Simulation summary

PBEsol+DMFT run on NiTa2Cl12 (space group P-1) finished: calculated energy band gap = 2.79 eV
r2SCAN-L run on Hg2Sn2S3Te (space group P4mm) finished: calculated energy band gap = 0.00 eV
HSE06 run on YPd5Se (space group P4/mmm), uniaxially strained by +1.5% along [001] finished: calculated energy band gap = 0.00 eV
HSE06+D3(BJ) run on NiNb2S4Se2 (space group C2/m), [001], [010] shear strain component = +1.2% finished: calculated energy band gap = 0.00 eV
HSE06 run on RhGe4 (space group P3_121) finished: calculated energy band gap = 0.00 eV; vs lab value: band gap 0 eV (hexagonal, a metal, no gap)
AK13 run on Zn4S2SeTe (space group Aem2) finished: calculated energy band gap = 2.29 eV
TM run on SnTaVS6 (space group P312) finished: calculated energy band gap = 0.00 eV
HSE06 run on ZnLuAlTe4 (space group I-4) finished: calculated energy band gap = 2.55 eV
r2SCAN+rVV10 run on Ba4SSe3 (space group Cmmm) finished: calculated energy band gap = 2.33 eV
r2SCAN+D4 run on Li6UO6 (space group R-3m), under biaxial strain of +3% in the (0001) plane finished: calculated energy band gap = 2.36 eV
r2SCAN run on Cs2H2Te (space group C2/c), under biaxial strain of +1% in the (010) plane finished: calculated energy band gap = 3.09 eV
r2SCAN+rVV10 run on Sn6BiAs (space group R3m) finished: calculated energy band gap = 0.00 eV
TM run on HfTiNi2Si2 (space group R3m), under biaxial strain of -1% in the (0001) plane finished: calculated energy band gap = 0.67 eV
HSE06 run on SrCdSCl2 (space group P2/m) finished: calculated energy band gap = 2.91 eV
HSE06 run on Sr3As2 (space group Fdd2) finished: calculated energy band gap = 1.44 eV
HSE06 run on AlGa3Sn4S4 (space group Pm), at 1.5 gigapascals finished: calculated energy band gap = 0.00 eV
r2SCAN+D3(BJ) run on Ti4AlN3 MAX phase, (10-10) plane strained biaxially by +3%, remaining dimensions unchanged finished: calculated energy band gap = 0.00 eV; vs lab value: unstrained Ti4AlN3 (P63/mmc): band gap 0 eV (a metal, no gap)
HISS run on Cr2TaNbC4 (space group Imma), Imma-type order, 62% pairs of dissimilar atoms (remark: not the ground state) finished: calculated energy band gap = 0.00 eV
PBEsol run on K2UO4 (space group I4/mmm), under biaxial strain of +1% in the (100) plane finished: calculated energy band gap = 2.01 eV
LDA run on Pd6CoAl2 (space group Fmmm) (remark: not the ground state) finished: calculated energy band gap = 0.00 eV
DD-RSH-CAM run on Rb2TeCl4Br2 (space group I4/mmm) finished: calculated energy band gap = 4.13 eV
CAM-B3LYP run on Ba2PbS3 (space group P-3m1), P-3m1-type order, 17% pairs of dissimilar atoms finished: calculated energy band gap = 4.46 eV
evGW0@r2SCAN run on Ca5MgTe5S (space group Cm), under biaxial strain of +0.75% in the (100) plane finished: calculated energy band gap = 3.17 eV
PBEsol run on W5Ta (space group P4/mmm), under biaxial strain of +1% in the (001) plane finished: calculated energy band gap = 0.00 eV
r2SCAN0 run on In4Ga2P3As3 (space group P3m1) finished: calculated energy band gap = 1.66 eV
PBEsol run on Ag2CdGeSe3Te (space group Cm), -0.5% uniaxial strain along [100] finished: calculated energy band gap = 0.00 eV
r2SCANh run on Sb2S3 (space group P21/m) finished: calculated energy band gap = 1.48 eV; vs lab value: Sb2S3 (orthorhombic stibnite, Pnma): band gap 1.7 eV (single crystal, optical absorption)
TASK run on C4H4N8 (space group P2_1/c), at 4 gigapascals finished: calculated energy band gap = 2.50 eV
HISS run on UAsTe (space group P4/nmm), (001) plane strained biaxially by +4.5%, remaining dimensions unchanged finished: calculated energy band gap = 0.00 eV; vs lab value: unstrained UAsTe (UGeTe type, I4/mmm): band gap 0 eV (metallic, no gap)
MN15 run on Ga4GeSb2Te (space group Fmm2), Fmm2 order finished: calculated energy band gap = 1.65 eV
HSE06 run on VCo (space group Pm-3m), uniaxially strained by +1.5% along [111] finished: calculated energy band gap = 0.00 eV
PBEsol+D3 run on Rb2MgCdF6 (space group Fm-3m), under biaxial strain of +1% in the (001) plane finished: calculated energy band gap = 4.88 eV